Simulation summary

Task: estimate the r2SCAN+rVV10 result for Al2Te2Se (Imm2).
Answer: calculated band gap 2.24 eV

Q: What does r2SCAN give for YScAl (041) (No. 63)?
A: The work function is 3.36 eV.

Experimentally, Cu0.6Au0.4 (alloy) has a mean surface energy of 0.93 J/m² (1123 K).
Q: What does r2SCAN give for Cu₃Au₂ (100) (No. 83)?
A: The surface energy is 1.29 J/m2.

Task: estimate the r2SCAN result for the Vac_C⁰ defect in Hf₂Nb₂C₃ (No. 166) (C-rich).
Answer: formation energy 1.87 eV

Task: estimate the r2SCAN result for CaAuSn (No. 44).
Answer: shear modulus 34 GPa and Young's modulus 86 GPa

Q: What does HSE06 give for Pb₂P₂O₇ (No. 2)?
A: The calculated band gap is 4.90 eV.

Task: estimate the r2SCAN+rVV10 result for ScTiP (P4/nmm).
Answer: density 4.15 g/cm³, energy above competing phases -44 meV/atom, cohesive energy 5.49 eV/atom and states at Fermi level 0.66 per eV per atom

Q: What does r2SCAN+rVV10 give for the (110) surface of PdIn2 (Fm-3m)?
A: The work function is 4.42 eV.

Task: estimate the the Bethe-Salpeter equation (on r2SCAN's bands, from G0W0's gap) result for Ga2TeS2 (I41md) (gap: G0W0).
Answer: calculated photon energy of the first bright exciton (counted from G0W0's gap) 3.55 eV

Q: What does revTPSS give for Zr₄AlN₂ (No. 194)?
A: The volume is 16.3 Å³/atom.

Q: What does r2SCAN give for ScNi₃Si₂ (No. 12) (remark: the magnetic order is undecided)?
A: The net magnetic moment is 0.04 μB/atom.

Q: What does r2SCAN+rVV10 give for HfTa₂C₃ (No. 71)?
A: The calculated band gap is 0.00 eV.

Q: What does r2SCAN give for SrPd₂Sb (No. 62)?
A: The net magnetic moment is 0.00 μB/atom.

Experimentally, Zn2SiO4 (R-3) has a volume of 12.42 Å³/atom (diffraction).
Task: estimate the r2SCAN result for Zn2SiO4 (I-42d).
Answer: volume 11.3 Å³/atom

Task: estimate the r2SCAN result for the Hᵢ defect in Zr₄CN₃ (No. 166).
Answer: binding energy of one added H atom -1.33 eV, volume that one added H atom takes up 2.3 Å³ and change of the cell's net moment with one H atom added 0.00 μB

Task: estimate the r2SCAN result for ZnIn₂GeO₆ (No. 146).
Answer: bulk modulus 146 GPa

Task: estimate the r2SCAN+rVV10 result for SrIr₄Bi₁₂ (No. 204).
Answer: net magnetic moment 0.00 μB/atom

Q: What does r2SCAN give for Mg₁₆TeS₁₅ (No. 217)?
A: The Debye mean of the sound speeds is 3.36 km/s, the highest sound speed in any direction is 6.68 km/s, the lowest sound speed in any direction is 2.24 km/s, the acoustic impedance of a polycrystal is 13.8 MRayl and the least lattice thermal conductivity at 300 K by Cahill's model is 0.75 W/(m K).

When CsNdCdTe3 (Cmcm) is measured, the volume is 38.20 Å³/atom (293 K, diffraction).
Task: estimate the r2SCAN+rVV10 result for CsNdCdTe₃ (No. 63).
Answer: volume 38.3 Å³/atom

Q: What does HSE06 give for SiTe (No. 36)?
A: The calculated least direct gap is 1.07 eV.

Q: What does HSEsol give for YAg₁₆In₁₅Se₁₆S₁₆ (No. 5)?
A: The formation energy is -0.58 eV/atom.

Q: What does r2SCAN give for In₆MoO₁₂ (0001) (No. 148)?
A: The surface energy is 0.72 J/m2.

When Cu2CdGeSe4 (I-42m) is measured, the band gap is 1.29 eV (stannite, 300 K, indirect).
Q: What does DD-r2SCANH with spin-orbit coupling give for stannite Cu2CdGeSe4 (I-42m)?
A: The calculated band gap is 0.55 eV.

Q: What does HSE06 give for Tb7CoI12 (R-3) (remark: 4f levels left out)?
A: The calculated band gap is 0.75 eV.